Computed values

crystal	space group	case	experiment	theory	remark	result
LiGaO2	Pna21	-	-	HSEsol	-	formation energy -2.17 eV/atom
monoclinic Pb5S2I6	No. 12	structure from r2SCAN with the rVV10 vdW correction	optical gap = 2.0 eV (approximate value, reflection spectra)	G0W0 and the Wannier-Mott model, for the lowest exciton, which may be dark or indirect	with the binding by the Wannier–Mott model	calculated opt. band gap 2.71 eV
CrB-type nickel monoboride	-	-	volume = 8.02 Å³/atom (diffraction)	HSE06	-	V/N 7.8 Å³/atom
monoclinic Bi3O4Cl	No. 15	-	optical gap = 2.79 eV (at an unstated temperature, on a powder)	PBE	-	calculated bandgap 2.43 eV